{"formula": "WCrSi2C4", "sg": "P3m1", "xc": "PBEsol+SOC", "net magnetic moment [μB/atom]": 0.21}
{"formula": "Mn3FeB4", "sg": "Pm", "xc": "r2SCAN", "net magnetic moment [μB/atom]": 1.03}
{"formula": "Ag2CdVTe4", "sg": "#121", "xc": "r2SCAN", "net magnetic moment [μB/atom]": 0.13}
{"formula": "L12 NiPt3", "sg": "#221", "xc": "SCAN", "remark": "doubtful", "net magnetic moment [μB/atom]": 0.45}
{"formula": "CrAlS3", "sg": "#36", "xc": "rVV10", "net magnetic moment [μB/atom]": 0.60}
{"formula": "MnS", "sg": "Cmc21", "case": "on the lattice of MnSe", "xc": "HSE06", "net magnetic moment [μB/atom]": 0.00}
{"formula": "MoNiRu", "sg": "#187", "case": "on the lattice of MoNiCu", "xc": "r2SCAN", "net magnetic moment [μB/atom]": 0.26}
{"formula": "VTl2F4", "sg": "I4/mmm", "case": "+1.6% biaxial strain in the (001) plane", "xc": "rMS-RPBEl", "net magnetic moment [μB/atom]": 0.43}
{"formula": "MnGe2I6", "sg": "C2/m", "xc": "HISS", "net magnetic moment [μB/atom]": 0.56}
{"formula": "VFe2Cu", "sg": "#119", "xc": "r2SCAN", "remark": "doubtful", "net magnetic moment [μB/atom]": 0.75}
{"formula": "CoAu2In2", "sg": "P3m1", "xc": "PBEsol", "net magnetic moment [μB/atom]": 0.19}
{"formula": "Co3RhO8", "sg": "#166", "xc": "r2SCAN", "remark": "doubtful", "net magnetic moment [μB/atom]": 0.06}
{"formula": "Co6CuRuAl4", "sg": "#107", "xc": "LDA", "net magnetic moment [μB/atom]": 0.53}
{"formula": "ordered VS1.5Te0.5", "sg": "#156", "xc": "HSE06", "net magnetic moment [μB/atom]": 0.42}
{"formula": "hexagonal Mn3Ge", "sg": "#194", "case": "+0.8% biaxial strain in the (0001) plane", "xc": "r2SCAN-L", "net magnetic moment [μB/atom]": 2.39, "observed": "unstrained Mn3Ge (D0_22, I4/mmm): saturation moment per atom = 0.23 μB (298 K, composition Mn3.4Ge)"}
{"formula": "VRh2Ga", "sg": "#225", "xc": "LDA", "net magnetic moment [μB/atom]": 0.34}
{"formula": "GdVO4", "sg": "#125", "case": "-3% uniaxial strain along [110]", "xc": "optB86b-vdW+U+SOC", "net magnetic moment [μB/atom]": 1.16}
{"formula": "ZrIrCoAl", "sg": "#216", "xc": "HISS", "net magnetic moment [μB/atom]": 0.25}
{"formula": "Hf2Co4AgAu", "sg": "#139", "xc": "PBEsol", "net magnetic moment [μB/atom]": 0.20}
{"formula": "TiFe2Co2Au", "sg": "Imm2", "case": "+2% biaxial strain in the (001) plane", "xc": "r2SCAN", "remark": "doubtful", "net magnetic moment [μB/atom]": 1.23}
{"formula": "Ta2Ti2CN3", "sg": "#156", "case": "on the lattice of Ta2W2CN3", "xc": "PBEsol", "net magnetic moment [μB/atom]": 0.14}
{"formula": "corundum-type V2O3", "sg": "R-3c", "case": "-2.4% biaxial strain in the (10-10) plane", "xc": "PBEsol", "net magnetic moment [μB/atom]": 0.43}
{"formula": "EuZn3In", "sg": "I4mm", "xc": "HSE06", "net magnetic moment [μB/atom]": 1.44}
{"formula": "D019 Fe3Sn", "sg": "#194", "case": "+1.2% biaxial strain in the (0001) plane", "xc": "r2SCAN", "net magnetic moment [μB/atom]": 2.01, "observed": "Fe3Sn (P63/mmc): net moment = 1.7 μB/atom (at 2 K, by SQUID magnetometry, on a single crystal)"}
{"formula": "Co3Rh", "sg": "Pm-3m", "case": "on the lattice of Ir3Rh", "xc": "PBEsol", "net magnetic moment [μB/atom]": 1.67}
{"formula": "MoCo3", "sg": "#139", "xc": "LDA", "net magnetic moment [μB/atom]": 0.33}
{"formula": "Sc5Co4Ni", "sg": "#123", "case": "+0.8% uniaxial strain along [100]", "xc": "PBEsol", "net magnetic moment [μB/atom]": 0.07}
{"formula": "Nd2AuZnSi2", "sg": "#187", "case": "at 4 GPa", "xc": "PBEsol+U", "net magnetic moment [μB/atom]": 1.14}
{"formula": "RhPtNi2Cu4", "sg": "Fmm2", "xc": "AM05", "net magnetic moment [μB/atom]": 0.19}
{"formula": "Fe8B3C", "sg": "#89", "xc": "HSE06", "net magnetic moment [μB/atom]": 1.84}
{"formula": "stannite Ag2CoSnS4", "xc": "r2SCAN", "remark": "not the ground state", "net magnetic moment [μB/atom]": 0.38}
{"formula": "HfVS4", "sg": "#10", "xc": "HSE06+D3(BJ)", "net magnetic moment [μB/atom]": 0.17}